WMo2S4Te2 [Cm], +2% uniaxial strain along [010] by r2SCAN+D3(BJ) => computed lowest direct bandgap 1.316 eV
epsilon-InSe, at 6 GPa by HSEsol => computed lowest direct bandgap 1.329 eV [measured: InSe (P-6m2) at ambient pressure: band gap = 1.31 eV (4 K, near-band-edge photoluminescence peak)]
Ca2HgPb [Fm-3m] by HSE06 (remark: doubtful: the gap is so narrow that the bands may be crossed or inverted) => computed lowest direct bandgap 0.025 eV
WSTe [R3m], -1% biaxial strain in the (0001) plane by HISS => computed lowest direct bandgap 2.257 eV